Formula	Space group	Case	Functional	Remark	Calculated band gap [eV]	experiment
ZnBi2F8	C2/m	(010) surface, 7.3 Å film	HISS	-	6.52	-
Pd3Te2	R32	(0001) surface, 5.3 Å film	PBEsol	-	0.00	-
VSn	-	(10-11)-oriented film, thickness ~8 Å, Ge replacing the outermost Sn atoms	PBEsol+DMFT	-	0.00	-
tetragonal Ta<sub>3</sub>TiVC<sub>5</sub>	I4mm	(110) face, 6.6-Å-thick slab	HSE06	-	0.00	-
MoGeO2	R-3m	-	r²SCAN	-	0.00	-
trigonal RuAgCu<sub>2</sub>	P3m1	(11-20) face, 8.0-Å-thick slab	r²SCAN	-	0.00	-
hexagonal Mn<sub>2</sub>AsSb	P-6m2	-	PBEsol+DMFT	-	0.00	-
monoclinic Mg<sub>4</sub>W<sub>3</sub>TeO<sub>16</sub>	C2	-	RS-DDH	-	5.36	-
monoclinic AgCrP<sub>2</sub>S<sub>6</sub> (silver chromium thiophosphate)	P2/c	-	HSE06	not the ground state	2.05	optical gap = 1.32 eV (300 K, absorption onset from transmission and reflection)
Ag3Cu	-	(110) film, about 8 Å thick ({100} on the underlying cubic axes), with Cd for the outermost Ag	HSE06	-	0.00	-
tetragonal Pt<sub>3</sub>Al	I4/mcm	-	HSE06	-	0.00	-
HgSnSe	P3m1	(11-20) surface, 6.2 Å film	LDA	-	1.29	-
Co<sub>2</sub>ZnSi	-	(110)-oriented film, ~11 Å thick, indexed on the ordered crystal's axes, outermost Co replaced by Fe	r²SCAN	-	0.00	-
monoclinic InAl<sub>2</sub>GaP<sub>3</sub>Sb	Pm	-	r²SCAN	-	0.64	-
Hg2MgCd5Te8	Pm	-	HSEsol	-	1.00	-
orthorhombic K<sub>2</sub>Ni<sub>4</sub>TeSe<sub>3</sub>	Amm2	-	HISS	doubtful: it relaxed to a cell whose proportions differ from the given one's by over 8%	0.45	-
Sc2MoGa5	I4mm	(100) surface, 15.3 Å film	r²SCAN	-	0.00	-
orthorhombic Ba<sub>2</sub>Si (dibarium silicide)	Pnma	(010) face, 5.3-Å-thick slab	HSE06	-	0.00	-
rhombohedral Mg<sub>2</sub>Cd<sub>3</sub>S<sub>5</sub>	R-3m	-	r²SCAN	-	1.58	-
Ni5S7O	Cm	-	HSE12s	-	0.00	-
hexagonal Pb<sub>6</sub>Se<sub>5</sub>S	P-62m	-	HSE06	-	0.20	-
MgZrSb	-	(001)-oriented film, ~7 Å thick, indexed on the ordered crystal's axes, outermost Mg replaced by Lu	WC	-	0.00	-
TaW6	I4/mmm	-	HSE06	-	0.00	-
Mg<sub>5</sub>Y	-	(101)-oriented film, t<sub>film</sub> ≈ 13 Å, surface ∥ parent {301}_tet	LDA	-	0.00	-
MgYNi2Si2	P-3m1	-	LDA	-	0.00	-
monoclinic Nb<sub>2</sub>WMo<sub>6</sub>	C2/m	(100) face, 18.2-Å-thick slab	HSEsol	-	0.00	-
tetragonal CaMgBi	I4/mmm	(100) face, 4.5-Å-thick slab	HSEsol	-	0.50	-
monoclinic Y<sub>2</sub>Pt<sub>2</sub>In<sub>3</sub>	C2/m	(100) face, 9.5-Å-thick slab	HISS+SOC	-	0.00	-
hexagonal HCoOCl	P6<sub>3</sub>mc	(11-20) face, 6.6-Å-thick slab	HSE06	-	4.26	-
tetragonal MoRu<sub>3</sub>Al<sub>2</sub>	P4/mmm	-	HSE06	-	0.00	-
LaC8	P6/mmm	(10-10) surface, 8.6 Å film	HSEsol	-	0.00	-
β-strontium orthosilicate	-	-	HSE06	-	6.31	-